We ran PET-OMat-S (machine-learned potential) on LaPtSn (F4̄3m, no. 216) and found that its average volume per atom is 27.3 Å^3/atom. When LaPtSn (Pnma) is measured, the volume is 23.63 Å³/atom (diffraction).